Q: What does rev-vdW-DF2 give for hexagonal boron nitride (-2% biaxial strain in the (0001) plane)?
A: The V/N is 8.5 Å^3/atom.
In the lab, unstrained BN (P63/mmc) shows a volume of 9.04 Å³/atom (diffraction).

Q: What does PET-OMat-S (machine-learned potential) give for tetragonal Co1 Fe2 Ni1 (P4/mmm)?
A: The V/N is 11.4 Å^3/atom.

Q: What does PBE+D3(BJ) give for trigonal ordered WSe0.5Te1.5 (P3m1)?
A: The V/N is 23.1 Å^3/atom.

Task: estimate the PBEsol result for monoclinic Nb3 O8 W1 (C2/m) (+0.75% uniaxial strain along [010]).
Answer: V/N 11.5 Å^3/atom

Q: What does rigid-ion Morse (force field) give for rhombohedral Co1 Ni1 O2 (R-3m)?
A: The V/N is 9.4 Å^3/atom.

Task: estimate the PBE+D3(BJ) result for hexagonal Re1 S2 Te2 V1 (P-6m2) (+1.5% biaxial strain in the (0001) plane).
Answer: V/N 19.1 Å^3/atom

Q: What does rigid-ion Morse (force field) give for cubic nickel chromite (NiCr2O4) (Fd-3m) (-0.75% uniaxial strain along [001])?
A: The V/N is 10.5 Å^3/atom.
Experiment gives unstrained NiCr2O4 (Fd-3m) a volume of 10.24 Å³/atom (302 K, diffraction).

Q: What does r2SCAN give for cubic niobium (Nb) (Im-3m) (at 8 GPa)?
A: The V/N is 17.2 Å^3/atom.
When Nb (Im-3m) at ambient pressure is measured, the volume is 17.98 Å³/atom (diffraction).